| Formula | Symmetry | Method | Calculated band gap [eV] | expt. |
|---|---|---|---|---|
| SrTi$_{3}$O$_{4}$ | P-1, no. 2 | r2SCAN+U | 0.38 | - |
| KTeF5 | Pbcm | hybrid DFT (HSE06) | 6.88 | - |
| Cs6MgTl6Sn6 | R-3 | r2SCANh | 1.40 | - |
| Ba2AuBi | Fm-3m | hybrid DFT (HSE06) | 0.75 | - |
| In8P6S3 | Imm2 | r2SCAN+rVV10 | 0.72 | - |
| Ca$_{4}$Y$_{4}$Mn$_{2}$Fe$_{2}$GaZr$_{3}$O$_{24}$ | Cc, no. 9 | DFT (r2SCAN) | 0.92 | - |
| Tl$_{3}$In$_{2}$O$_{5}$(OH)$_{5}$ | Pmn2$_{1}$, no. 31 | hybrid DFT (HSE06) | 1.93 | - |
| Sr$_{2}$Sc$_{2}$O$_{5}$ | C2/m, no. 12 | DD-r2SCANH with spin-orbit coupling | 6.47 | - |
| C$_{3}$N | C2/m, no. 12 | hybrid DFT (HSE06) | 0.30 | - |
| BaCaSn$_{2}$Sb$_{4}$ | I4/mmm, no. 139 | DFT (r2SCAN) | 0.00 | - |
| NaLiTi$_{2}$H$_{2}$F$_{12}$ | C2/c, no. 15 | hybrid DFT (HSE06) | 6.88 | - |
| half-Heusler TiRhSb | - | hybrid DFT (HSE06) | 1.48 | - |
| La$_{2}$CuFeO$_{6}$ | Pmn2$_{1}$, no. 31 | r2SCAN+U | 0.66 | - |
| GeNbO | P2$_{1}$/c, no. 14 | DFT (r2SCAN) | 0.00 | - |
| InAl$_{4}$N$_{5}$ | I-4, no. 82 | hybrid DFT (HSE06) | 4.16 | Al0.8In0.2N (alloy, P63mc): band gap = 4.44 eV (film, in the basal plane, 300 K, spectroscopic ellipsometry) |
| ilmenite-type TiSnO$_{3}$ | - | hybrid DFT (HSE06) | 1.89 | band gap = 1.82 eV (powder, diffuse reflectance) |